{"formula": "Mg2In6Sn", "sg": "C2/m", "xc": "r2SCAN+rVV10", "area-averaged γ of the equilibrium crystal shape (ECS) [J/m^2]": 0.56, "flatness of the equilibrium crystal habit": 1.04, "particle elongation (Gibbs–Wulff construction)": 1.02, "ECS sphericity": 0.94, "formation energy of a 5-nanometer particle [eV atom⁻¹]": 0.072}
{"formula": "rhombohedral ordered SnTe0.875Se0.125", "sg": "R3m", "xc": "r2SCAN+rVV10", "calculated band gap Eg [eV]": 0.00}
{"formula": "sphalerite (ZnS)", "xc": "r2SCAN+rVV10", "mean atomic volume [A^3/atom]": 19.4, "lab value": "volume = 19.84 Å³/atom (diffraction)"}
{"formula": "orthorhombic In5P3Te3", "sg": "Pmm2", "xc": "r2SCAN+rVV10", "formation enthalpy [eV atom⁻¹]": -0.36}
{"formula": "stannite Ag2ZnSnS4", "case": "(102) surface plane, against: GaAs", "xc": "r2SCAN+rVV10", "semilocal IP [eV]": 5.89, "semilocal electron affinity χ = E_vac − EC [eV]": 5.24}
{"formula": "orthorhombic NbRhSi", "sg": "Pnma", "xc": "r2SCAN meta-GGA", "total magnetic moment per atom [μB per atom]": 0.00}
{"formula": "orthorhombic Ag2ZnIn2S5", "sg": "C2221", "xc": "r2SCAN+rVV10, harmonic", "r2SCAN-calculated lowest optical vibrational frequency at Γ (minus sign for imaginary modes) [cm^-1]": 23, "r2SCAN frequency of the highest-lying Γ phonon before the LO-TO correction [cm^-1]": 347, "lowest phonon frequency at cell-doubling wave vectors from r2SCAN (negative values denote imaginary modes) [cm^-1]": 19, "r2SCAN imaginary soft-mode frequency (most negative value, 0 if none) [cm^-1]": 0, "r²SCAN maximum phonon frequency ω_max [cm^-1]": 355, "average phonon frequency ⟨ω⟩ calculated with r2SCAN [cm^-1]": 182}
{"formula": "rhombohedral CsICl2", "sg": "R-3m", "xc": "the study of doping limits (r2SCAN+rVV10, against HSE06's band edges)", "EC − EF at the n-type doping limit [eV]": 1.155}
{"formula": "tetragonal ScZnGa2", "sg": "P4/mmm", "case": "(111) surface plane", "xc": "r2SCAN meta-GGA", "surface energy per unit area [J/m^2]": 1.36}
{"formula": "cubic ordered Mg0.25Cd0.75Ag2In", "sg": "Pm-3m", "xc": "r2SCAN meta-GGA", "ρ [g/cc]": 9.12, "signed distance to the hull of all other phases (positive above) [meV/atom]": 31, "crystal binding energy relative to isolated atoms [eV atom⁻¹]": 2.40, "N(EF) [per eV per atom]": 0.20}
{"formula": "perovskite LaLuO3", "xc": "HSE06 hybrid DFT", "mean atomic volume [A^3/atom]": 14.7}
{"formula": "orthorhombic Ba4Zn3Al", "sg": "Pmm2", "xc": "r2SCAN meta-GGA", "total magnetic moment per atom [μB per atom]": 0.00}